DFT results

crystal  space group  system  expt.  functional  remark  result
zinc-blende AlP  -  -  -  LAK  -  cell volume per atom 21 Å³/atom
KTP-type TlTiO(PO4)  -  -  -  LDA  -  formation enthalpy -2.6 eV per atom
LaFe4Sb12  Im-3  -  longitudinal speed of sound = 4.6 km/s (skutterudite, 298 K, 99% dense), transverse speed of sound = 2.71 km/s (skutterudite, 298 K, 99% dense), Debye temperature = 315 K (skutterudite, 298 K, from elastic constants, 99% dense)  PBEsol  -  speed of sound for longitudinal waves 4.73 km/s; transverse sound speed c_T 2.76 km/s; Debye temperature 324 K
kagome Fe3Sn2  -  -  a = 5.344, c = 19.845 Å (rhombohedral)  optB88-vdW  -  lattice parameter along the a axis 5.325 Å; length of lattice vector c 19.766 Å
wurtzite MgTe  P63mc  at the r2SCAN+rVV10 geometry  band gap = 3.49 eV (β, wurtzite, direct)  QSGW  -  calculated band gap 4.6 eV
cubic Ag3PO4  -  -  -  revPBE+D3  -  calculated band gap 0.2 eV
rock-salt TaN  -  -  TaN (hexagonal): formation enthalpy = -251 kJ/mol (298 K)  r²SCAN+rVV10  -  formation enthalpy -1.0 eV per atom
orthorhombic Cr7C3  -  -  -  BLYP  -  net magnetic moment μ 0.0 μB/atom
NaCrSi2O6  C2/c  -  -  HSEsol  -  isotropic shear modulus 81.7 GPa; orientation-averaged Young's modulus 205 GPa; ν_iso 0.252; c11 236 GPa; c12 98.0 GPa; c13 63.1 GPa
CaGeO3 perovskite  Pnma  -  bulk modulus = 194 GPa (GdFeO3-type perovskite, isothermal, from high-pressure compression)  B3LYP  -  bulk elastic modulus 185 GPa
ThSi  Pnma  -  a = 7.88, b = 4.15, c = 5.89 Å (diffraction, on the paper's own axes)  PBEsol  -  lattice parameter along the a axis 7.908 Å; b 4.085 Å; length of lattice vector c 5.838 Å
scheelite-type PbMoO4  -  -  C33 = 91.7 GPa (single crystal), C44 = 26.4 GPa (single crystal, 293 K), C66 = 33.7 GPa (experiment of Coquin 1971)  SCAN  -  c33 98.9 GPa; c44 27.2 GPa; c66 41.4 GPa
9R-BaRuO3  R-3m  -  a = 5.75, c = 21.6 Å (9R, ceramic)  AM05  -  lattice parameter along the a axis 5.706 Å; length of lattice vector c 21.547 Å
TeCl4  C2/c  -  formation enthalpy = -78 kcal/mol (298 K)  vdW-DF2  -  formation enthalpy -0.8 eV per atom
NaAsS2  P21/c  geometry optimized with r2SCAN  band gap = 2.23 eV  HSE06 with spin-orbit coupling  -  calculated minimum direct band gap 2.01 eV
OsO2  P42/mnm  -  volume = 10.75 Å³/atom (diffraction)  vdW-DF2  -  cell volume per atom 12 Å³/atom
NiPS3  C2/m  -  a = 5.816, b = 10.074, c = 6.621 Å (monoclinic layered, single crystal, 293 K, single-crystal XRD, on the paper's own axes)  BLYP  it relaxed far from the starting structure  lattice parameter along the a axis 5.979 Å; b 10.351 Å; length of lattice vector c 12.656 Å; interaxial angle β 100.00 deg
CaIrO3  Cmcm  -  a = 3.147, b = 9.866, c = 7.302 Å (diffraction, on the paper's own axes)  revTPSS  -  lattice parameter along the a axis 3.180 Å; b 9.743 Å; length of lattice vector c 7.307 Å
Be4B  P4/nmm  -  volume = 8.00 Å³/atom (diffraction)  r²SCAN+D4  -  cell volume per atom 8 Å³/atom
YSAG (Y3Sc2Al3O12)  -  -  volume = 11.55 Å³/atom (diffraction)  r²SCANh  -  cell volume per atom 12 Å³/atom
InAlP2  I-42d  -  -  vdW-DF3-opt2  -  formation enthalpy -0.4 eV per atom
Tl-2212 (Tl2Ba2CaCu2O8)  -  -  volume = 14.52 Å³/atom (diffraction)  LAK  -  cell volume per atom 15 Å³/atom
Pr2Te4O11  C2/c  -  -  LAK  -  formation enthalpy -2.0 eV per atom
Cs2Cd3Te4  Ibam  -  -  BLYP  -  formation enthalpy -0.8 eV per atom